compound	space group	case	measured	method	remark	result
tetragonal Na₃PS₄	-	-	highest zone-centre phonon = 570 cm⁻¹ (powder, 100 K, Raman)	SCAN	without LO-TO splitting	highest zone-center phonon 566 cm-1
spinel FeCr₂O₄	-	-	bulk modulus = 203.7 GPa (298 K, adiabatic)	revPBE+D3	D3 may have made this false	bulk modulus 182 GPa
cubic BAs	F-43m	-	shear modulus = 128 GPa (zincblende, single crystal, averaged), Young's modulus = 388 GPa (cubic, single crystal), Poisson's ratio = 0.22 (cubic), C11 = 285 GPa (cubic, single crystal, 298 K), C12 = 79.5 GPa (zinc blende, single crystal, from C11 and literature bulk modulus)	DFT-r2SCAN	-	isotropic shear modulus 137 GPa; isotropic Young's modulus 310 GPa; isotropic Poisson's ratio 0.133; elastic constant C11 289 GPa; elastic constant C12 66.6 GPa; elastic constant C13 66.6 GPa
dolerophanite (Cu₂O(SO₄))	-	-	-	DFT-r2SCAN	-	cohesive energy 4.21 eV per atom
Li₂MoO₄	R-3, #148	-	formation enthalpy = -1520 kJ/mol (298.15 K, National Bureau of Standards evaluation of thermochemical measurements)	revPBE	-	formation energy -2.1 eV/atom
matlockite-type BaClF	P4/nmm	-	a = 4.416, c = 7.248 Å (diffraction)	revPBE	-	lattice constant a 4.497 Å; lattice constant c 7.453 Å
ErPt2	Fd-3m	-	formation enthalpy = -323.3 kJ/mol, or -1.117 eV/atom (powder, direct synthesis calorimetry)	vdW-DF2	-	formation energy -1.1 eV/atom
Nd₃Ga₃Ge₂O₁₀S₃	P-62c, #190	structure relaxed at the r²SCAN level	-	DD-RSH-CAM	4f levels left out	calculated band gap 5.7 eV